Simulation summary

Within LDA, Cu2Au3Sn in Cmmm is found to have a density of states N(E) averaged over approximately EF ± 0.2 eV of 0.290 states/eV per atom.
strontium metavanadate (SrV2O6) in No. 162 was studied in HSE06, where its cell volume per atom equals 13 Å³ per atom. When SrV2O6 (Pnma) is measured, the volume is 12.49 Å³/atom (diffraction).